{"compound": "PtSn2S3Se3", "space_group": "Cm, no. 8", "system": "two-dimensional crystal, N = 2 layers", "method": "DFT-PBE", "theoretical smallest direct gap [eV]": 1.190}
{"compound": "(010) Rh2O3(II)-type Al2O3 surface", "system": "7.2 Å thick", "method": "DFT-PBEsol", "theoretical smallest direct gap [eV]": 2.432, "measured": "bulk Al2O3 (α, R-3c): band gap 8.8 eV (direct)"}
{"compound": "GeSiO4", "space_group": "P21/c", "system": "(001) surface, 9.4 Å film", "method": "HSE06@PBE", "theoretical smallest direct gap [eV]": 4.489}
{"compound": "CuPt-type In0.5Al0.5P", "method": "HSE06@PBE", "theoretical smallest direct gap [eV]": 2.191, "measured": "In0.5Al0.5P (alloy, F-43m): smallest direct gap 2.61 eV (film, 6e+17 carriers per cm³, p-type cladding layer in laser structure, photoreflectance)"}
{"compound": "GaGeTe", "space_group": "R-3m", "system": "sheet, 2 layers", "method": "PBE+D3(BJ)", "theoretical smallest direct gap [eV]": 0.594}
{"compound": "(100) rutile HfO2 surface", "system": "4.9 Å thick", "method": "HSE06@PBE", "theoretical smallest direct gap [eV]": 5.954, "measured": "bulk HfO2 (monoclinic, P21/c): smallest direct gap 5.61 eV (powder, 300 K, diffuse reflectance)"}
{"compound": "(101) BiSc2O4Br surface", "space_group": "P4/mmm, no. 123", "system": "10.8 Å thick", "method": "HSEsol", "theoretical smallest direct gap [eV]": 3.820}
{"compound": "orthorhombic GeS", "space_group": "Pnma, no. 62", "system": "two-dimensional crystal, number of layers: 1", "method": "HSE06@PBE", "theoretical smallest direct gap [eV]": 2.438, "measured": "bulk GeS (Pnma): smallest direct gap 1.59 eV (single crystal, 295 K, photoreflectance)"}
{"compound": "(110) NaCl surface", "system": "16.1 Å thick", "method": "HSE06@PBE", "theoretical smallest direct gap [eV]": 5.611, "measured": "bulk NaCl (Fm-3m): band gap 8.97 eV"}
{"compound": "(010) ordered AlAs0.5P0.5 surface", "space_group": "Pmc2_1, no. 26", "system": "13.6 Å thick", "method": "HSE06@PBE", "theoretical smallest direct gap [eV]": 2.299}
{"compound": "Ga2AlSb3", "space_group": "Imm2", "system": "(010) surface, 13.0 Å film", "method": "PBE+D3", "theoretical smallest direct gap [eV]": 1.056}
{"compound": "(11-20) ordered Ga0.5Al0.5As surface", "space_group": "P3m1, no. 156", "system": "8.0 Å thick", "method": "DFT-PBEsol", "theoretical smallest direct gap [eV]": 1.638}